{"compound": "SiMnSe₄", "space_group": "C2/m", "method": "HSE12s", "maximum site-projected spin moment [μB]": 4.005}
{"compound": "Cd₅SSeTe₃", "space_group": "R3m", "system": "under biaxial strain of +1.5% in the (0001) plane", "method": "DFT (r2SCAN)", "cell volume per atom [Å^3/atom]": 32.4}
{"compound": "thortveitite-type zinc pyrovanadate", "experiment": "volume = 12.71 Å³/atom (diffraction)", "method": "hybrid DFT (HSE06)", "cell volume per atom [Å^3/atom]": 12.6}
{"compound": "Co₈Ag", "space_group": "I4/mmm", "method": "PBEsol+SOC", "density of states within about 0.2 eV of the Fermi energy [states/eV per atom]": 1.198, "maximum site-projected spin moment [μB]": 1.718, "largest absolute orbital contribution to an atom's magnetic moment [μB]": 0.090}
{"compound": "Pt₂Sn₃", "space_group": "R-3c", "method": "DFT (PBEsol)", "remark": "doubtful", "density of states within about 0.2 eV of the Fermi energy [states/eV per atom]": 0.356}
{"compound": "Pb3NiO4", "space_group": "R-3c", "method": "PBEsol+DMFT", "largest screened d-shell local moment in the paramagnetic phase [μB]": 1.848, "max. instantaneous d moment [μB]": 1.901}
{"compound": "carbon diselenide", "space_group": "P4₂/mnm", "system": "at 2 GPa", "method": "rVV10", "remark": "without LO-TO splitting", "highest optical phonon frequency at Γ [cm⁻¹]": 1229}
{"compound": "ZnBi₂O₆", "space_group": "C2/m", "method": "DFT (PBEsol)", "density of states within about 0.2 eV of the Fermi energy [states/eV per atom]": 0.157}
{"compound": "Rb₂CdPbTe₄", "space_group": "I-42m", "method": "BLYP+D3", "VRH shear modulus G [GPa]": 10.75, "Young's modulus (Voigt–Reuss–Hill average) [GPa]": 27.46, "second-order elastic constant C11 [GPa]": 32.74, "second-order elastic constant C12 [GPa]": 15.05, "second-order elastic constant C13 [GPa]": 11.05, "second-order elastic constant C33 [GPa]": 45.49}
{"compound": "V₄Rh₄As₃P", "space_group": "Pm", "method": "PET-OMat-S (machine-learned potential)", "wavenumber of the lowest-lying optical phonon at the Brillouin zone centre (negative if imaginary) [cm⁻¹]": 91.27}
{"compound": "IrCu7", "space_group": "P4/mmm", "system": "+5.4% shear strain between [100] and [001]", "method": "DFT (r2SCAN)", "calculated bandgap energy [eV]": 0.00}
{"compound": "Ti₂GeAs₃", "space_group": "P-4m2", "system": "cell parameters taken from Hf₂GeAs₃", "method": "DFT (PBEsol)", "density of states within about 0.2 eV of the Fermi energy [states/eV per atom]": 0.432}
{"compound": "Zr₆FeIn₅", "space_group": "Immm", "method": "PET-OMat-S (machine-learned potential)", "VRH shear modulus G [GPa]": 33.98, "Young's modulus (Voigt–Reuss–Hill average) [GPa]": 90.30, "ν_VRH": 0.329, "isotropic aggregate VP [km s⁻¹]": 4.174, "transverse elastic wave velocity in the polycrystal [km s⁻¹]": 2.109, "Debye temperature ΘD from the average sound velocity [K]": 253.8}
{"compound": "C₂₀H₁₈", "space_group": "C2", "system": "at 1.5 GPa", "method": "r2SCAN+D3(BJ)", "wavenumber of the lowest-lying optical phonon at the Brillouin zone centre (negative if imaginary) [cm⁻¹]": 61.10}
{"compound": "CuAlTe2", "space_group": "I-42d", "system": "-2.25% uniaxial strain along [001]", "method": "DFT (PBEsol)", "electron band mass [m0]": 0.10}
{"compound": "Sc₂Ir₂Al", "space_group": "Immm", "method": "DFT (r2SCAN)", "cell volume per atom [Å^3/atom]": 17.7}
{"compound": "Hf₅Se₄", "space_group": "I4/m", "method": "PBEsol+SOC", "remark": "doubtful", "density of states within about 0.2 eV of the Fermi energy [states/eV per atom]": 0.436}
{"compound": "scandium orthotantalate", "space_group": "P1", "method": "hybrid DFT (HSE06)", "formation enthalpy [eV/atom]": -3.33}
{"compound": "Pb₂ZnGe₂O₇", "space_group": "P-42₁m", "system": "at 6 GPa", "method": "hybrid DFT (HSE06)", "calculated lowest direct bandgap [eV]": 3.325, "median optical transition energy E_med [eV]": 8.893}
{"compound": "Ag₈Ga", "space_group": "I4/mmm", "system": "cell parameters taken from Ag₈Pb", "method": "PET-OMat-S (machine-learned potential)", "VRH shear modulus G [GPa]": 14.30, "Young's modulus (Voigt–Reuss–Hill average) [GPa]": 39.41, "second-order elastic constant C11 [GPa]": 74.36, "second-order elastic constant C12 [GPa]": 36.98, "second-order elastic constant C13 [GPa]": 48.66, "second-order elastic constant C33 [GPa]": 66.10}
{"compound": "Hf₃MoN₃", "space_group": "R3m", "method": "PET-MAD-S 1.6 (machine-learned potential)", "cell volume per atom [Å^3/atom]": 12.6}
{"compound": "tritantalum pentanitride", "space_group": "Cmcm", "system": "-1.5% [001] uniaxial strain", "method": "hybrid DFT (HSE06)", "calculated bandgap energy [eV]": 2.25}
{"compound": "C₇H₉NO₂Se", "space_group": "P1", "system": "+1.2% [001] uniaxial strain", "method": "rVV10", "remark": "doubtful: the cell isn't fully relaxed", "ΔE vs. the undeformed cell [meV atom⁻¹]": 0.155, "uniaxial stress (+ tensile, − compressive) [GPa]": 0.471}
{"compound": "Ta₂WAl", "space_group": "P4/mmm", "method": "optPBE-vdW", "Debye temperature ΘD from the average sound velocity [K]": 315.0}